DFT results

Al15CoMg8O32 [R-3m, No. 166]; r2SCAN; volume per atom: 9 Å³/atom
Mo2V2C3 [C2/m, No. 12]; PBEsol; volume per atom: 10 Å³/atom
Ga2SbP [R3m, No. 160]; r2SCAN+rVV10; volume per atom: 24 Å³/atom
MgZn2O3 [Cmc21]; r2SCAN+rVV10; volume per atom: 12 Å³/atom
Ga3Zn3Zr2 [Pmmm, No. 47]; r2SCAN; volume per atom: 16 Å³/atom
Sr3PrMg8(PO4)8 [P1]; PBEsol; volume per atom: 14 Å³/atom
CrSi31O64 [C2]; r2SCAN; volume per atom: 14 Å³/atom
PbAs2O4 [P2_1/c, No. 14]; r2SCAN+rVV10; volume per atom: 16 Å³/atom; vs observed: volume = 16.76 Å³/atom (diffraction)